Formula & Symmetry & System & observed & Method & Remark & Result \\
\hline
tetragonal ruthenium sesquisilicide & - & - & - & PBEsol & - & formation energy -0.67 eV/atom \\
MgPt5Al2 & I4/mmm & - & - & EAM (force field) & doubtful: it relaxed to a cell whose proportions differ from the given one's by over 8% & shear modulus (Hill average) 53.90 GPa; Young's modulus (Hill average) 149.0 GPa; elastic constant C11 265.3 GPa; elastic constant C12 194.3 GPa; elastic constant C13 184.3 GPa; elastic constant C33 250.3 GPa \\
Ti4InPbN2 & P-6m2 & -2.4% biaxial strain in the (0001) plane & - & MACE-MPA-0 (machine-learned potential) & - & volume 14.5 Å³/atom \\
NbGe2 (niobium digermanide) & I4/mmm & +1.5% (001) biaxial strain & - & r2SCAN & - & density of states within about 0.2 eV of the Fermi level 0.310 states/eV per atom; mean Fermi velocity 7.230 10⁵ m/s; energy relative to the unstrained cell 7.347 meV/atom; mean in-plane stress, positive in tension 4.644 GPa \\
Zr4NbN4 & I4/m & - & - & vdW-DF-cx & - & density of states within about 0.2 eV of the Fermi level 0.356 states/eV per atom \\
WFe3Ni4 & I4/mmm & external pressure of 2 GPa & - & PBEsol & - & volume 11.0 Å³/atom \\
IrCoGa2 & P4/mmm & - & - & WC & - & magnetic moment 0.07 μB/atom \\
Sc2Rh4PbAl & P4/mmm & - & - & HSE06 & - & density of states within about 0.2 eV of the Fermi level 0.247 states/eV per atom \\
Ni3CuAl3 & R3m & - & - & SevenNet-0 (machine-learned potential) & without LO-TO splitting & highest zone-center phonon 421 cm-1 \\
Sc2VPO8 & I-4m2 & external pressure of 3 GPa & - & AM05 & - & electron effective mass 1.45 m_e \\
BaSrLa2N2O2 & R3m & ordering with R3m symmetry, 30% of pairs unlike & - & optB88-vdW & doubtful: it includes the strain energy of another functional's geometry & formation energy -2.33 eV/atom \\
In3Al2P5 & C2/m & -2.4% biaxial strain in the (001) plane & In3Al2P5 (alloy, P63mc): band gap = 2.23 eV (nanostructure, 300 K, photoluminescence) & PBEsol & - & calculated band gap 0.00 eV \\
BaZn2Si & P63/mmc & - & - & LDA & - & density of states within about 0.2 eV of the Fermi level 0.604 states/eV per atom \\
Ru2VO6 & P4_2/mnm & - & - & MVS & - & density of states within about 0.4 eV of the Fermi level 0.601 states/eV per atom \\
WMn4 & I4/m & - & - & PBEsol & - & density of states within about 0.2 eV of the Fermi level 1.276 states/eV per atom; spin polarisation near the Fermi level 42.71 %; largest spin moment on one atom 1.097 μB \\
NbIr2Al5 & I4/mmm & - & - & HSE06 & - & lowest optical phonon at the zone centre (negative if imaginary) 116.8 cm⁻¹ \\